{"compound": "Cd₂ZnSSe₂", "space_group": "I-4m2, tetragonal", "method": "r²SCAN", "hole conductivity effective mass (directional harmonic mean) [m_e]": 0.284, "VRH shear modulus G [GPa]": 19.74, "Young's modulus (Voigt–Reuss–Hill average) [GPa]": 53.26, "second-order elastic constant C11 [GPa]": 90.81, "second-order elastic constant C12 [GPa]": 32.71}
{"compound": "NbMoN₂", "space_group": "R-3m, rhombohedral", "method": "optB88-vdW", "atomic volume [Å3/atom]": 10.6}
{"compound": "WSTe", "space_group": "P-6m2, hexagonal", "system": "(0001) in-plane biaxial strain of -2.4%", "method": "LDA", "atomic volume [Å3/atom]": 19.6}
{"compound": "anti-PbCl2-type rubidium sulfide", "method": "rSCAN", "remark": "doubtful: it includes the strain energy of another functional's geometry", "ΔE (vs. Fm-3m phase) [meV atom⁻¹]": 15.78}
{"compound": "cesium silver bismuth bromide (Cs₂AgBiBr₆)", "space_group": "P4/mmm, tetragonal", "system": "ordered P4/mmm structure with 33% unlike-atom pairs", "method": "PBEsol+D3", "calculated energy band gap [eV]": 0.00, "measured": "Cs2AgBiBr6 (double perovskite, Fm-3m): band gap = 2.1 eV (single crystal, indirect)"}
{"compound": "zinc-blende aluminum nitride", "method": "LDA", "Hill-averaged Poisson ratio": 0.257, "HV (empirical estimate) [GPa]": 18.61, "longitudinal sound velocity vl (polycrystalline) [km s⁻¹]": 10.68, "vt (polycrystal) [km s⁻¹]": 6.109, "Debye characteristic temperature from elastic data [K]": 928.7, "measured": "AlN (P63mc): Poisson's ratio = 0.25 (ceramic, hot-pressed), longitudinal speed of sound = 11 km/s, transverse speed of sound = 6.4 km/s (from the single-crystal elastic constants); AlN (hexagonal, P63mc): Vickers hardness = 1225 kgf/mm²; AlN (wurtzite, P63mc): Debye temperature = 1150 K"}
{"compound": "ZnAl₂SnO₆", "space_group": "P-3m1, trigonal", "system": "biaxially strained by +2% in the (0001) plane, cell otherwise fixed", "method": "SevenNet-l3i5+D3(BJ) (machine-learned potential)", "remark": "without LO-TO splitting", "maximum zone-center phonon frequency (no LO-TO splitting) [cm-1]": 857}
{"compound": "MnFePtNi5", "space_group": "P4/mmm", "method": "r²SCAN", "total magnetic moment per atom [Bohr magnetons per atom]": 1.32}
{"compound": "fluorite-type lead fluoride", "system": "strained +1.5% in shear between [110] and [001]", "method": "PBE", "lowest zone-center optical phonon frequency (negative if imaginary) [cm-1]": 90.41, "direction-averaged optical dielectric constant": 3.291, "directionally averaged long-wavelength refractive index": 1.814, "measured": "unstrained PbF2 (cubic, Fm-3m): refractive index = 1.818 (single crystal, at 400 nm); unstrained PbF2 (fluorite, Fm-3m): electronic permittivity = 2.9 (approximate value)"}
{"compound": "AsGa₂AlN₄", "space_group": "P-4m2, tetragonal", "system": "under 3 GPa", "method": "PBEsol", "atomic volume [Å3/atom]": 11.9}
{"compound": "PbSnSeTe", "space_group": "P4/mmm, tetragonal", "method": "PET-OMat-S (machine-learned potential)", "atomic volume [Å3/atom]": 31.8}
{"compound": "orthorhombic barium titanate", "system": "(001) in-plane biaxial strain of -1.2%", "method": "PBE", "atomic volume [Å3/atom]": 13.2, "measured": "unstrained BaTiO3 (Amm2): volume = 12.87 Å³/atom (diffraction)"}
{"compound": "orthorhombic tridymite (silica)", "space_group": "C222₁, orthorhombic", "system": "+4.5% axial strain in the [010] direction", "method": "Tersoff (force field)", "E(ε) − E(0) [meV atom⁻¹]": 9.280, "σ (uniaxial, tension positive) [GPa]": 4.463}
{"compound": "ordered In₀.₂₅Ga₀.₅Al₀.₂₅As", "space_group": "Cm, monoclinic", "system": "+1.5% axial strain in the [001] direction", "method": "PET-OMat-S (machine-learned potential)", "E(ε) − E(0) [meV atom⁻¹]": 1.581, "σ (uniaxial, tension positive) [GPa]": 1.342}
{"compound": "IrNiSi₂", "space_group": "Pmn2₁, orthorhombic", "method": "r²SCAN", "atomic volume [Å3/atom]": 13.3}
{"compound": "MgAl₂HfO₆", "space_group": "P4/mmm, tetragonal", "method": "RPBE", "calculated energy band gap [eV]": 2.49}
{"compound": "Co₃Pd", "space_group": "Imm2, orthorhombic", "system": "NM calculation", "method": "PBE", "D(E) averaged from about 0.4 eV below to about 0.4 eV above EF [states/eV per atom]": 2.561}
{"compound": "SrAl₂Si₂", "space_group": "P-3m1, trigonal", "method": "r²SCAN", "ΔHf [eV atom⁻¹]": -0.36}
{"compound": "PbCd₃S₂Se₂", "space_group": "Cm, monoclinic", "system": "(100) in-plane biaxial strain of +2%", "method": "PBEsol", "lattice parameter a [Å]": 15.60, "unit-cell parameter b [Å]": 4.337, "c [Å]": 7.604, "crystal density [g/cm^3]": 5.505, "mean nearest-neighbour distance [Å]": 2.616, "min. Se–1NN distance [Å]": 2.643}
{"compound": "Ti8CN3", "space_group": "P2/m", "system": "at 3 GPa", "method": "r²SCAN", "longest center-to-vertex distance in the Ti coordination polyhedron [Å]": 2.090, "volume change [%]": -1.389}
{"compound": "ordered MoS₁.₅Se₀.₅", "system": "free-standing 2D crystal, both in-plane lattice constants changed by -2.4%", "method": "GFN1-xTB (tight binding)", "E(ε) − E(0) [meV atom⁻¹]": 12.27, "average in-plane stress (tensile positive) [N/m]": -2.728}
{"compound": "Al₃RhN", "space_group": "Pm-3m, cubic", "method": "LDA", "lowest zone-center optical phonon frequency (negative if imaginary) [cm-1]": 102.7}
{"compound": "L10 FeNi", "space_group": "P4/mmm", "system": "-1% uniaxial strain along [110]", "method": "PBEsol", "D(E) averaged from about 0.2 eV below to about 0.2 eV above EF [states/eV per atom]": 0.628, "mean carrier speed at the Fermi energy [10⁵ m/s]": 4.534, "spin polarisation of the electronic states near the Fermi level [%]": -26.15, "maximum local spin moment [Bohr magnetons]": 2.517, "E(ε) − E(0) [meV atom⁻¹]": 0.419, "σ (uniaxial, tension positive) [GPa]": -1.302, "measured": "unstrained Fe0.5Ni0.5 (alloy, Fm-3m): ordered moment = 2.6 μB (for Fe, neutron diffraction and magnetometry)"}
{"compound": "α-titanium", "space_group": "P6₃/mmc, hexagonal", "system": "(0001) in-plane biaxial strain of +0.8%", "method": "PBE", "lowest zone-center optical phonon frequency (negative if imaginary) [cm-1]": 128.0}